Calculated properties

K (Im-3m)
functional: DFT (PBEsol)
bulk modulus: 4 GPa
expt.: bulk modulus 3.2 GPa (experimental value quoted from Kittel's table)

olivine S4Tm2Zn
functional: HSE06 hybrid DFT
volume: 23.2 Å³ per atom
expt.: volume 23.21 Å³/atom (diffraction)

post-perovskite CaO3Pt
functional: LAK
bulk modulus: 161 GPa

Sr5Nb4O15 (P-3c1)
functional: r2SCAN+D3
theoretical least direct gap: 3.46 eV
expt.: band gap 4.04 eV (powder, diffuse reflectance onset)

hcp holmium
functional: vdW-DF3-opt2
remark: 4f moments left out
net magnetic moment: 0.00 μB per atom
expt.: saturation moment per atom 10.34 μB (low-temperature saturation magnetization)

cadmium monoantimonide (Pbca), on the r2SCAN+rVV10 structure
functional: G0W0 from HSE06
theoretical least direct gap: 0.80 eV

CsCl-type RhY
functional: optB86b-vdW
spin moment of Rh: 0.00 μB

delafossite CuInO2 (R-3m)
functional: rVV10
formation energy: -1.27 eV per atom

BaGd2O5Zn (Pnma)
functional: r2SCAN meta-GGA
cohesive energy: 5.95 eV per atom

CeSn3 (Pm-3m)
functional: HSE06 hybrid DFT
spin moment of Ce: 1.00 μB

AsK3Se11Ta2 (Cc)
functional: rev-vdW-DF2
volume: 27.6 Å³ per atom
expt.: volume 27.78 Å³/atom (diffraction)

cadmium(II) telluride
functional: r2SCAN0
electronic permittivity: 6.58
expt.: electronic permittivity 7.194

Cs2AgBiBr6 (Fm-3m)
functional: r2SCANh
isotropic shear modulus: 9.62 GPa
isotropic Young's modulus: 25.6 GPa
isotropic Poisson's ratio: 0.328
elastic constant C11: 41.6 GPa
elastic constant C12: 16.3 GPa
elastic constant C13: 16.3 GPa
expt.: Young's modulus 22.6 GPa, C11 44.52 GPa (single crystal, inelastic X-ray scattering), C12 19.4 GPa (single crystal, 293 K, Brillouin light scattering)

rhombohedral cesium triiodogermanate, on the r2SCAN+rVV10 structure
functional: PBE0
theoretical least direct gap: 1.56 eV
expt.: band gap 1.6 eV

tremolite Ca2H2Mg5O24Si8
functional: B3LYP
electronic permittivity: 2.53

CuAs2O4 (P42/mbc)
functional: PBE+D3
bulk modulus: 31 GPa

CdGe2Na2Se6 (Cc)
functional: optB86b-vdW
theoretical band gap: 1.33 eV

Sc5Si3 (P63/mcm)
functional: vdW-DF3-opt2
formation energy: -0.80 eV per atom
expt.: formation enthalpy -719.1 kJ/mol (solute-solvent drop calorimetry at 1473 K)

monoammonium arsenate (I-42d)
functional: r2SCAN meta-GGA
cohesive energy: 3.66 eV per atom

paraelectric SbSI (Pnma)
functional: RPBE
remark: it relaxed far from the starting structure; of the electrons alone, at long wavelengths
refractive index: 2.19
birefringence: 1.25
expt.: SbSI (phase not stated): refractive index 3.2 (middle principal value)

B2Bi4O9 (P21/c)
functional: r2SCAN+D3
theoretical least direct gap: 3.28 eV
expt.: band gap 3.02 eV

CsCl-type titanium nickelide
functional: AM05
elastic constant C33: 193 GPa
elastic constant C44: 53.3 GPa
elastic constant C66: 53.3 GPa
expt.: C44 40 GPa (B2)

chalcopyrite copper thiogallate
functional: HSE06+D3
remark: the highest of several in any direction
LO phonon at Γ: 415 cm⁻¹

TeCl4 (C2/c)
functional: PBE+D3
volume: 30.2 Å³ per atom
expt.: volume 29.59 Å³/atom (173 K, diffraction)